Simulation summary

## BaSrNi2Zn2Ge4 (C222)
HSE results
calculated electronic band gap: 0.00 eV

## t-tellurium(0001) surface, 15.9 Å thick
GGA-PBEsol results
calculated electronic band gap: 0.00 eV
observed: bulk Te (P3121): band gap 0.33 eV (0 K)

## silver arsenate (R3c)
optB88-vdW results
calculated electronic band gap: 0.00 eV
observed: Ag3AsO4 (P-43n): band gap 1.6 eV (powder)

## strontium orthostannate(110) surface (Cmce), 7.8 Å thick
HSE results
calculated electronic band gap: 3.94 eV
observed: bulk Sr2SnO4 (Cmce): optical gap 4.6 eV (roughly, at an unstated temperature, by optical absorption)

## Ti3Nb2C2N3 (I4/mmm), (001) surface, 10.8 Å film
HSE12s results
calculated electronic band gap: 0.00 eV

## V5Al4 (I4/mmm), (110) surface, 6.1 Å film
HISS results
calculated electronic band gap: 0.00 eV

## Cu2 Ga2 Mg1 Sr1 (P-3m1)
HSE12 results
calculated electronic band gap: 0.00 eV

## Ag3 Al2 Au3(10-10) surface (P-62m), 12.5 Å thick
LDA results
calculated electronic band gap: 0.00 eV